Hf3Si2 (hafnium silicide) (P4/mbm, #127) was studied in HSE06, where its volume equals 18.1 Å³ per atom.

CdSiP2 (I-42d, #122) was studied in MS1, where its volume equals 21.3 Å³ per atom.

Within vdW-DF3-opt1, Si2GeSn (P3m1) is found to have a volume of 24.2 Å³ per atom.

Ag2CdSnTe4 (I-42m) was studied in PBEsol, where its volume equals 32.8 Å³ per atom.

Al3PAs2 (I-4m2, #119) (-2% (001) biaxial strain) was studied in PBEsol, where its volume equals 21.6 Å³ per atom.

Within r2SCAN, Cs2PdF6 (cesium palladium fluoride) (P-3m1, #164) is found to have a volume of 18.5 Å³ per atom. Measurements on Cs2PdF6 (Fm-3m) find a volume of 20.25 Å³/atom (diffraction).

Within PET-OMat-S (machine-learned potential), In3Se2S2 (C2/m, #12) (-4.5% (001) biaxial strain) is found to have a volume of 23.5 Å³ per atom.

Within PBEsol, SrSn2S3 (C2/m) is found to have a volume of 24.9 Å³ per atom.

P4Se3 (Pnma, #62) was studied in rVV10, where its volume equals 26.6 Å³ per atom.

Within TM, GaSc4B3O12 (P-1, #2) is found to have a volume of 11.5 Å³ per atom.

ZnCd5SeS3Te2 (Cm, #8) (-1% (010) biaxial strain) was studied in r2SCAN+D4, where its volume equals 27.4 Å³ per atom.

Within PBEsol, ScMnRh2 intermetallic (P4/mmm, #123) is found to have a volume of 14.7 Å³ per atom.

HfZrTi2As2 (I4mm) (at 2.5 GPa) was studied in rMS-RPBEl, where its volume equals 17.2 Å³ per atom.

Ru4GeSi (P4/mmm, #123) was studied in PBEsol, where its volume equals 14.9 Å³ per atom.

Within LDA, Be6TeO5 (P31m, #157) is found to have a volume of 8.8 Å³ per atom.

Within PET-MAD-S 1.6 (machine-learned potential), chalcopyrite MgSiN2 is found to have a volume of 10.6 Å³ per atom.

8H-SiC (at 2 GPa) was studied in GFN1-xTB (tight binding), where its volume equals 11.2 Å³ per atom. Experiment gives SiC (8-layer polytype, P63mc) at ambient pressure a volume of 10.34 Å³/atom (diffraction).

Within optPBE-vdW, HfZnNi intermetallic (I4mm, #107) is found to have a volume of 15.6 Å³ per atom.

Within TM, NbNiAl intermetallic (F-43m, #216) is found to have a volume of 15.6 Å³ per atom.

HgGeS (P3m1) was studied in rVV10, where its volume equals 26.5 Å³ per atom.

Within MACE-MPA-0 (machine-learned potential), Hg2Cd4S4TeSe (P1, #1) (+3% (001) biaxial strain) is found to have a volume of 29.7 Å³ per atom.

Within SevenNet-l3i5 (machine-learned potential), HfCu4Pt intermetallic (F-43m, #216) is found to have a volume of 13.6 Å³ per atom.

Ga5PAs2Sb2 (R3m) was studied in PET-OMAD-S (machine-learned potential), where its volume equals 24.4 Å³ per atom.

CoNiW2Sb4 (cobalt nickel tungsten antimonide) (P-3m1, #164) was studied in r2SCAN+rVV10, where its volume equals 18.3 Å³ per atom.

Au2AgZn intermetallic (P4mm, #99) was studied in PET-MAD-S 1.6 (machine-learned potential) (remark: doubtful: it relaxed to a cell whose proportions differ from the given one's by over 8%), where its volume equals 16.6 Å³ per atom.

Li2MgZnH6 (lithium magnesium zinc hydride) (R3, #146) was studied in rev-vdW-DF2, where its volume equals 9.1 Å³ per atom.

Hg3Cd4S6Se (R3m, #160) (at 4 GPa) was studied in GAM, where its volume equals 26.0 Å³ per atom.

Cs2NaZnF6 (cesium sodium zinc fluoride) (Fm-3m, #225) was studied in WC, where its volume equals 16.4 Å³ per atom.

AgLiSO4 (I-4, #82) was studied in r2SCAN, where its volume equals 13.8 Å³ per atom.

Nb3Mo3Pt2 intermetallic (R32, #155) was studied in PBEsol, where its volume equals 16.0 Å³ per atom.

BiPbO2Br (I4mm, #107) was studied in PBEsol, where its volume equals 20.0 Å³ per atom.

YTiPdCu (F-43m) was studied in SevenNet-0 (machine-learned potential), where its volume equals 18.4 Å³ per atom.